Calculated properties

Formula, Symmetry, System, Theory, Remark, Mean atomic volume [Å3/atom], lab value
GaAlAsSb, R3m, -, DFT-PBE, -, 27.0, -
Co, Fm-3m, -, DFT-PBEsol, -, 10.4, "volume 11.13 Å³/atom (291 K, diffraction)"
cubic MnAl (manganese aluminum), Pm-3m, -, DFT-PBE, not the ground state, 13.2, -
orthorhombic NiPtSi2, Pmn21, -0.8% isotropic strain within the (001) plane, PET-OMat-S (machine-learned potential), -, 13.7, -
hexagonal CuMgS2, P-6m2, -, PBE+D3(BJ), -, 19.3, -
CuPt-ordered GaAlAs2, R3m, -, GFN1-xTB (tight binding), -, 22.8, -
orthorhombic InN3Sc2, Immm, -, PET-OMat-S+D3(BJ) (machine-learned potential), -, 11.7, -
trigonal ordered Ge0.25Si0.75O2, P3, -, rigid-ion Morse (force field), -, 17.6, -
monoclinic HfO4W, Pc, [001] axis strained uniaxially by +1%, DFT-PBEsol, -, 10.9, -
rhombohedral ordered ZnS0.5Te0.5, R3m, -, SevenNet-l3i5 (machine-learned potential), -, 25.0, -
rhombohedral AsGeMgP, R3m, -, DFT-PBE, -, 24.5, -
monoclinic O3S3Sc4, P2/m, -, SevenNet-l3i5 (machine-learned potential), -, 15.8, -
monoclinic Ir2PtRuSi4, Pm, -, MACE-MPA-0 (machine-learned potential), -, 14.5, -
elpasolite Br6Cs2NaSc, Fm-3m, -, PET-OMAD-S (machine-learned potential), -, 33.1, -
tetragonal BiGeSbSe4, I-4m2, -, DFT-PBEsol, -, 26.3, -
monoclinic Fe3Ni4, C2/m, -1% isotropic strain within the (100) plane, PET-OMat-S (machine-learned potential), -, 11.1, -